Simulation summary

## rhombohedral Al₂Cs₂SO₃ in R3̄m, (0001) plane strained biaxially by -0.75%
PBE results
hole mass (harmonic mean over directions): 1.910 m_e
energy relative to the unstrained cell: 1.525 meV/atom
mean in-plane stress, positive in tension: -1.508 GPa

## monoclinic ordered Ti₀.₅Zr₀.₅O₂ in P2₁
PBE results
electron effective mass: 3.84 electron masses

## Sb₂Te₃, two-dimensional (2D) nanosheet, in-plane εxx = εyy = +0.5%
LDA results
electron affinity: 4.53 eV

## 1T-SnSe2 in P-3m1, -1% biaxial strain in the (0001) plane
MACE-MPA-0+D3(BJ) (machine-learned potential) results
energy relative to the unstrained cell: 1.931 meV/atom
mean in-plane stress, positive in tension: -1.227 GPa

## monoclinic ordered KNaSi₀.₂₅Ge₀.₇₅As₂ in C2, (001) plane strained biaxially by -3.6%
PBEsol+D3 results
remark: doubtful
hole mass (harmonic mean over directions): 1.152 m_e

## tetragonal HfAl₂BaO₆ in P4/mmm, under 7.5 GPa
revPBE results
remark: doubtful
hole mass (harmonic mean over directions): 1.803 m_e

## tetragonal HfSnPb₂O₆ in P4/mmm
PBE results
volume: 14.2 Å³ per atom

## rhombohedral VNbTaZrC₄ in R3m, (0001) plane strained biaxially by +3%
PBE results
calculated band gap: 0.00 eV

## HfTiN2 in P4/mmm, +3.6% shear strain between [100] and [001]
r2SCAN results
density of states within about 0.2 eV of the Fermi level: 0.398 states/eV per atom
mean Fermi velocity: 7.495 10⁵ m/s
energy relative to the unstrained cell: 6.385 meV/atom
shear stress: 5.346 GPa

## Pb4Sn2Nb2O13 in Imm2
LDA results
hole mass (harmonic mean over directions): 1.133 m_e

## zinc-blende HgO
LDA results
volume: 17.0 Å³ per atom
experiment: HgO (Imm2): volume = 16.13 Å³/atom (diffraction)

## Nb5N6 in P63/mcm, -0.8% biaxial strain in the (10-10) plane
MACE-MPA-0 (machine-learned potential) results
energy relative to the unstrained cell: 2.356 meV/atom
mean in-plane stress, positive in tension: -4.213 GPa